Simulation summary

vdW-DF3-opt2 run on HfTi3P2 in #107, neutral phosphorus-site vacancy (next to 1 Hf and 8 Ti), 30-atom cell, chemical potentials of the pure elements (remark: doubtful: it includes the strain energy of another functional's geometry) finished: ΔEf = 4.85 eV
DFT (r2SCAN) run on AuCu3-type YTl3 finished: cell parameter a = 4.733 Å [experiment: a = 4.68 Å (diffraction)]
DFT (r2SCAN) run on (100) Pb2CdSSe2 surface in #107, 8.4 Å thick film finished: ionization potential (IP) = 5.02 eV
optPBE-vdW run on BaSnZnSb2 in #9 finished: D(E) averaged from about 0.4 eV below to about 0.4 eV above EF = 0.146 states/eV per atom
DFT (r2SCAN) run on Zr5Te2S2 in #12 finished: mean bond length at the Te site for 6-fold coordination = 2.988 Å, mean bond length at the S site for 6-fold coordination = 2.661 Å
DFT (PBEsol) run on (010) Ag5Cu4 surface in #69, 6.1 Å thick film finished: surface energy σ = 1.33 J m⁻²
SCAN+rVV10 run on HfZrMo2Si2 in #31 (remark: doubtful: it includes the strain energy of another functional's geometry) finished: heat of formation = -0.73 eV atom⁻¹
hybrid DFT (HSE06) run on (10-11) Co3Sn4 surface in #166, 10.3 Å thick film finished: D(E) averaged from about 0.2 eV below to about 0.2 eV above EF = 0.482 states/eV per atom